At the PBE level, Al<sub>4</sub>Ga<sub>2</sub>SbPAs<sub>4</sub> (C222, #21) shows a density of 4.010 g/cm³, a mean distance to the nearest neighbour of 2.469 Å, a lattice constant a of 5.786 Å, a lattice constant b of 17.31 Å, a lattice constant c of 5.786 Å and a mean distance from P to its 4 nearest neighbours of 2.411 Å.
According to r2SCAN, Si<sub>3</sub>Ge<sub>2</sub>C<sub>7</sub> (Cm, #8) has a density of 3.832 g/cm³, a mean distance to the nearest neighbour of 1.714 Å, a lattice constant a of 13.02 Å, a lattice constant b of 2.820 Å, a lattice constant c of 7.532 Å and a β of the conventional cell of 100.7 °.
In experiments on Ta3Sb (Pm-3n), a = 5.26 Å (A15). According to r2SCAN, A15 Ta<sub>3</sub>Sb has a density of 15.04 g/cm³, a mean distance to the nearest neighbour of 2.715 Å, a lattice constant a of 5.275 Å and a mean distance from Ta to its 14 nearest neighbours of 3.065 Å.
At the PBEsol level, Ni<sub>2</sub>LaSiGe (Fmm2, #42) shows a density of 7.242 g/cm³, a mean distance to the nearest neighbour of 2.489 Å, a mean distance from Ge to its 5 nearest neighbours of 2.422 Å and a mean distance from Si to its 5 nearest neighbours of 2.366 Å.
Measurements on TlInTe2 (I4/mcm) find a = 8.478, c = 7.186 Å (diffraction). At the PBE level, tetragonal thallium indium ditelluride shows a density of 6.949 g/cm³, a mean distance to the nearest neighbour of 3.051 Å, a lattice constant a of 8.679 Å, a lattice constant c of 7.289 Å and a mean distance from In to its 4 nearest neighbours of 2.853 Å.
According to PBEsol, ordered Sn<sub>0.25</sub>Si<sub>0.75</sub> (P-4m2, #115) has a density of 3.626 g/cm³, a mean distance to the nearest neighbour of 2.433 Å, a mean distance from Si to its 4 nearest neighbours of 2.446 Å and a mean distance from Sn to its 4 nearest neighbours of 2.557 Å.
Experiment gives AlAs (cubic, F-43m) a density of 3.76 g/cm³ (300 K). According to LDA, AlAs (Cmc21) has a density of 3.781 g/cm³ and a mean distance from Al to its 4 nearest neighbours of 2.441 Å.
According to LDA, NiCoWMn (Fmmm, #69) has a density of 13.14 g/cm³, a mean distance to the nearest neighbour of 2.415 Å, a lattice constant a of 4.948 Å, a lattice constant b of 7.345 Å, a lattice constant c of 9.914 Å and a mean distance from Mn to its 12 nearest neighbours of 2.500 Å.
According to PBEsol, Zn<sub>2</sub>SeO (P-4m2, #115) has a density of 5.695 g/cm³, a mean distance to the nearest neighbour of 2.134 Å, a mean distance from Se to its 4 nearest neighbours of 2.388 Å and a mean distance from O to its 4 nearest neighbours of 2.049 Å.
At the PBEsol level, Sn<sub>4</sub>Au<sub>2</sub>Ag<sub>2</sub>La<sub>3</sub> (Imm2, #44) shows a density of 9.331 g/cm³, a mean distance to the nearest neighbour of 2.901 Å, a lattice constant a of 4.693 Å, a lattice constant b of 15.60 Å, a lattice constant c of 7.299 Å and a mean distance from Ag to its 5 nearest neighbours of 2.830 Å.
According to PBEsol, ordered Si<sub>0.5</sub>Ge<sub>1.5</sub>As<sub>2</sub>O (P1, #1) has a density of 4.644 g/cm³, a mean distance to the nearest neighbour of 2.023 Å, a lattice constant a of 6.102 Å, a lattice constant b of 6.132 Å, a lattice constant c of 6.245 Å and a mean distance from Si to its nearest neighbour of 1.656 Å.
In experiments on ScAlO3 (perovskite, Pnma), the density is 4.28 g/cm³. According to PBEsol, ScAlO3 (R3c) has a density of 4.091 g/cm³, a mean distance to the nearest neighbour of 1.912 Å, a lattice constant a of 5.064 Å, a lattice constant c of 13.15 Å, a mean distance from Sc to its 6 nearest neighbours of 2.121 Å and a mean distance from Al to its 6 nearest neighbours of 1.922 Å.
According to r2SCAN, InGa2AlSb3As (Cm) has a density of 5.178 g/cm³, a mean distance to the nearest neighbour of 2.590 Å, a lattice constant a of 14.43 Å, a lattice constant b of 4.336 Å, a lattice constant c of 7.509 Å and a β of the conventional cell of 99.97 °.
At the PBE level, TiZrHfSiO<sub>8</sub> (I-4m2, #119) shows a density of 5.566 g/cm³, a mean distance to the nearest neighbour of 1.794 Å, a lattice constant a of 6.744 Å, a lattice constant c of 6.214 Å, a mean distance from Zr to its 8 nearest neighbours of 2.236 Å and a mean distance from Hf to its 8 nearest neighbours of 2.221 Å.
According to PBEsol, W<sub>2</sub>VSi<sub>4</sub>Ge<sub>2</sub> (Cm, #8) has a density of 9.156 g/cm³, a mean distance to the nearest neighbour of 2.567 Å, a lattice constant a of 12.06 Å, a lattice constant b of 4.545 Å, a lattice constant c of 4.564 Å and a β of the conventional cell of 101.3 °.
According to LDA, Al3InN2P2 (R3m) has a density of 3.780 g/cm³, a mean distance to the nearest neighbour of 2.054 Å, a lattice constant a of 7.003 Å, a lattice constant c of 17.73 Å, a mean distance from Al to its nearest neighbour of 1.949 Å and a mean distance from In to its nearest neighbour of 2.210 Å.